LDA run on KAgCdS2 (space group P2/c), neutral Ag-on-Cd antisite, 30-atom cell finished: calculated max. energy gap near E_F = 1.305 eV, calculated energy of the lowest unoccupied state relative to the highest occupied state = 0.022 eV; vs experiment: undoped KAgCdS2 (alloy, P-3m1): band gap 1.92 eV (diffuse reflectance)
evGW@r²SCAN run on monoclinic Mg3 O6 Sn2 Zn1 (space group Pm, #6), neutral O-site vacancy (V_O) (next to 4 Mg), 24-atom cell finished: calculated max. energy gap near E_F = 2.140 eV, calculated energy of the lowest unoccupied state relative to the highest occupied state = 2.140 eV
HSE06+D3(BJ) run on Sn2SSe3 (space group P1), Te substituting for Se (site 5 of 6), 1 in 12 finished: calculated max. energy gap near E_F = 1.059 eV, calculated energy of the lowest unoccupied state relative to the highest occupied state = 1.059 eV
GW (G₀W₀@r²SCAN) run on monoclinic Bi1 Cd1 Cl1 S2 (space group C2/m, #12) finished: calculated max. energy gap near E_F = 2.741 eV, calculated energy of the lowest unoccupied state relative to the highest occupied state = 2.741 eV
PBEsol run on orthorhombic Ba2 O7 Ta2 (space group Cmcm, #63), Cs on the Ba site (Cs_Ba) (12-fold site), 1 in 8 (remark: doubtful: the moment doesn't fit the electron count, so bands are partly filled on this k-mesh) finished: calculated max. energy gap near E_F = 2.917 eV, calculated energy of the lowest unoccupied state relative to the highest occupied state = 0.000 eV
HSE06 run on CdHgSeTe (space group R3m), neutral Cd vacancy, 28-atom cell finished: calculated max. energy gap near E_F = 0.232 eV, calculated energy of the lowest unoccupied state relative to the highest occupied state = 0.000 eV
PBEsol0 run on BaBF5 (space group Pmn21) finished: calculated max. energy gap near E_F = 10.46 eV, calculated energy of the lowest unoccupied state relative to the highest occupied state = 10.46 eV
HSE06 run on zircon-type ScVO4 (space group I41/amd), Y substituting for Sc, 1 in 6 finished: calculated max. energy gap near E_F = 4.207 eV, calculated energy of the lowest unoccupied state relative to the highest occupied state = 4.207 eV; vs experiment: undoped ScVO4 (I41/amd): optical gap 3.49 eV (77 K, lowest band of the luminescence excitation spectrum)
TASK run on orthorhombic Ge1 Hf2 O8 Si1 (space group Cmmm, #65), neutral O interstitial (O_i), 24-atom cell finished: calculated max. energy gap near E_F = 3.688 eV, calculated energy of the lowest unoccupied state relative to the highest occupied state = 3.688 eV
rev-vdW-DF2 run on wolframite-type ScTaO4, Pb on the Sc site (Pb_Sc), 1 in 4 finished: calculated max. energy gap near E_F = 2.052 eV, calculated energy of the lowest unoccupied state relative to the highest occupied state = 0.000 eV
HSE06 run on hexagonal Cu1 S7 Si1 Y3 (space group P6_3, #173), Te on the S site (Te_S) (site 1 of 3), 1 in 28 finished: calculated max. energy gap near E_F = 2.764 eV, calculated energy of the lowest unoccupied state relative to the highest occupied state = 2.764 eV
HSE06 run on trigonal Cd1 Hg1 Mg2 Te4 (space group P3m1, #156), Bi on the Hg site (Bi_Hg), 1 in 4 (remark: doubtful: the k-mesh, or the interpolation on it, may be too coarse) finished: calculated max. energy gap near E_F = 0.979 eV, total magnetization of the cell = 0.000 μ_B, largest atomic spin magnetic moment = 0.000 μ_B
HSE06 run on orthorhombic Ag1 Ga1 O4 Pt1 (space group Imma, #74) finished: calculated max. energy gap near E_F = 2.300 eV, calculated energy of the lowest unoccupied state relative to the highest occupied state = 2.300 eV
HSE06 run on orthorhombic Al3 B2 In3 N8 (space group Cmm2, #35), Cd on the In site (Cd_In) (site 2 of 2), 1 in 6 finished: calculated max. energy gap near E_F = 1.663 eV, calculated energy of the lowest unoccupied state relative to the highest occupied state = 0.000 eV
DD-RSH-CAM run on rhombohedral Ca2 Cl2 S1 (space group R-3m, #166), O on the S site (O_S), 1 in 7 finished: calculated max. energy gap near E_F = 6.299 eV, calculated energy of the lowest unoccupied state relative to the highest occupied state = 6.299 eV
HSE06 run on In1 S1, Ge on the In site (Ge_In) in a sheet, 1 in 18 finished: calculated max. energy gap near E_F = 1.685 eV, largest atomic spin magnetic moment = 0.119 μ_B
r²SCAN+rVV10 run on tetragonal Cu1 O1 Rb1 (space group I4/mmm, #139) finished: calculated max. energy gap near E_F = 1.484 eV, calculated energy of the lowest unoccupied state relative to the highest occupied state = 1.484 eV
HSEsol run on Ta2SnO6 (space group C2/c), Si substituting for Sn, 1 in 4 finished: calculated max. energy gap near E_F = 1.972 eV, calculated energy of the lowest unoccupied state relative to the highest occupied state = 1.972 eV
HSE06 run on rhombohedral O3 Sn1 Zr1 (space group R-3, #148), neutral Zr interstitial (Zr_i), 40-atom cell finished: calculated max. energy gap near E_F = 1.147 eV, calculated energy of the lowest unoccupied state relative to the highest occupied state = 1.147 eV
HSE06 run on monoclinic Bi2 Hg13 Se9 Te6 (space group Cm, #8), middle pair finished: calculated max. energy gap near E_F = 0.321 eV, calculated energy of the lowest unoccupied state relative to the highest occupied state = 0.000 eV
PBE0 run on hexagonal Br3 Cs1 Mg1 (space group P6_3/mmc, #194), neutral Mg-site vacancy (V_Mg), 30-atom cell finished: calculated max. energy gap near E_F = 3.946 eV, calculated energy of the lowest unoccupied state relative to the highest occupied state = 1.961 eV, total magnetization of the cell = 2 μ_B, largest atomic spin magnetic moment = 0.212 μ_B
PBEsol run on HgIn2Se2Te2 (space group C2), Zn substituting for In (site 1 of 2), 1 in 10 finished: calculated max. energy gap near E_F = 0.351 eV, calculated energy of the lowest unoccupied state relative to the highest occupied state = 0.000 eV
HISS run on tetragonal O4 Sr5 (space group I4/m, #87) finished: calculated max. energy gap near E_F = 3.164 eV, calculated energy of the lowest unoccupied state relative to the highest occupied state = 0.711 eV
optPBE-vdW run on monoclinic Br6 I1 K1 (space group C2/m, #12), neutral Br-on-I antisite (Br_I), 40-atom cell (remark: doubtful: the k-points may have missed a band edge, or a crossing of bands) finished: calculated max. energy gap near E_F = 1.434 eV, calculated energy of the lowest unoccupied state relative to the highest occupied state = 1.434 eV
DD-RSH-CAM run on rhombohedral Mo1 S3 Te1 W1 (space group R3m, #160), neutral S-site vacancy (V_S) (site 3 of 3), 24-atom cell finished: calculated max. energy gap near E_F = 0.460 eV, calculated energy of the lowest unoccupied state relative to the highest occupied state = 0.460 eV, total magnetization of the cell = 0.000 μ_B, largest atomic spin magnetic moment = 0.000 μ_B
r²SCAN+SOC run on orthorhombic Mg1 O6 Pt3 (space group Cmmm, #65), Ca on the Mg site (Ca_Mg), 1 in 6 finished: calculated max. energy gap near E_F = 0.462 eV, calculated energy of the lowest unoccupied state relative to the highest occupied state = 0.462 eV
revPBE0 run on orthorhombic Ag3 Nb1 Se2 Te2 (space group Cmm2, #35), Cd on the Ag site (Cd_Ag) (site 2 of 2), 1 in 12 (remark: doubtful) finished: calculated max. energy gap near E_F = 1.044 eV
HSEsol run on Ag2ZnSiS4 (space group Pc), O substituting for S (site 2 of 4), 1 in 16 finished: calculated max. energy gap near E_F = 2.762 eV, calculated energy of the lowest unoccupied state relative to the highest occupied state = 2.762 eV; vs experiment: undoped Ag2ZnSiS4 (Pc): optical gap 3.28 eV (at an unstated temperature, by diffuse reflectance spectroscopy)
PBEsol run on pyrite-type PbO2 (space group Pa-3, #205), Ge on the Pb site (Ge_Pb), 25% Ge finished: calculated max. energy gap near E_F = 1.327 eV, calculated energy of the lowest unoccupied state relative to the highest occupied state = 0.028 eV; vs experiment: undoped PbO2 (β, P42/mnm): optical gap 1.7 eV
HSE06 run on weberite-type MgAg2GaF7, Cl on the F site (Cl_F) (next to 1 Ga), 1 in 28 finished: calculated max. energy gap near E_F = 3.584 eV, calculated energy of the lowest unoccupied state relative to the highest occupied state = 3.584 eV
PBEsol run on rhombohedral Ca4 Mg1 Se5 (space group R-3m, #166), neutral O interstitial (O_i), 30-atom cell finished: calculated max. energy gap near E_F = 1.940 eV, calculated energy of the lowest unoccupied state relative to the highest occupied state = 1.940 eV
HSE06 run on stannite Cu2CdGeSe4 (space group I-42m), Sb substituting for Se, 1 in 16 finished: calculated max. energy gap near E_F = 0.264 eV, calculated energy of the lowest unoccupied state relative to the highest occupied state = 0.000 eV; vs experiment: undoped Cu2CdGeSe4 (α, stannite type, I-42m): band gap 1.2 eV